| compound | space group | case | theory | average volume per atom [Å^3/atom] | measured |
|---|---|---|---|---|---|
| cubic Cr1 Nb1 | #221 | - | DFT (r2SCAN) | 14.7 | - |
| trigonal Ag1 Cu2 Pd3 | #164 | - | DFT (r2SCAN) | 14.2 | - |
| cubic MnZrF<sub>6</sub> | #225 | (001) in-plane biaxial strain of +1% | DFT (PBEsol) | 17.6 | - |
| tetragonal Au1 Ga6 La1 | #123 | under 10 GPa | DFT (PBEsol) | 17.6 | - |
| cubic Ba2 Mo1 O6 Sr1 | #225 | - | DFT (r2SCAN) | 15.9 | - |
| orthorhombic ordered Ge<sub>0.5</sub>Si<sub>0.5</sub>O<sub>2</sub> | #65 | under 16 GPa | WC | 8.3 | - |
| tetragonal ordered In<sub>0.5</sub>Al<sub>0.5</sub>As<sub>0.25</sub>P<sub>0.75</sub> | #115 | - | DFT (LDA) | 22.8 | - |
| tetragonal ordered W<sub>0.5</sub>Mo<sub>0.5</sub>Si<sub>1.75</sub>Ge<sub>0.25</sub> | #107 | under 3 GPa | DFT (r2SCAN) | 13.4 | - |
| tetragonal Ag2 Cu1 Ni1 | #123 | - | r2SCAN+rVV10 | 13.8 | - |
| tetragonal Au1 La5 | #123 | - | DFT (PBEsol) | 30.9 | - |
| trigonal C4 Si1 Ta2 W1 | #156 | - | r2SCAN+SOC | 12.8 | - |
| tetragonal As2 Lu1 O8 Sc1 | #82 | - | MACE-MPA-0 (machine-learned potential) | 11.2 | - |
| Cd2Zn2Se3Te | Pm | - | hybrid DFT (HSE06) | 27.5 | - |
| Ta3Sn | Pm-3n | -1.2% biaxial strain in the (001) plane | DFT (r2SCAN) | 18.3 | unstrained Ta3Sn (Pm-3n): volume = 18.36 Å³/atom (diffraction) |
| LaYO3 | R-3 | - | DFT (r2SCAN) | 16.0 | - |
| tetragonal Au1 Pd1 | #141 | - | DFT (r2SCAN) | 16.2 | - |
| BeHgZn2Te4 | I-4 | - | DFT (r2SCAN) | 28.5 | - |
| monoclinic Bi2 F1 In1 O4 | #12 | - | DFT (r2SCAN) | 14.1 | - |
| tetragonal Cu1 Ir2 Ta1 | #139 | - | PET-OMat-S (machine-learned potential) | 14.7 | - |
| cubic Cu4 Mg1 Sc1 | #216 | uniaxial [111] strain of -1% | hybrid DFT (HSE06) | 14.8 | - |
| tetragonal Co1 Cu1 Sn4 | #123 | - | rMS-RPBEl | 20.6 | - |
| CrAs2 | P63/mmc | - | r2SCAN0 | 16.4 | - |
| tetragonal Al2 Ru1 | #139 | uniaxial [001] strain of +1.5% | HISS | 13.6 | - |
| tetragonal Al1 Ga2 Ir3 | #123 | (001) in-plane biaxial strain of +0.75% | TM | 13.7 | - |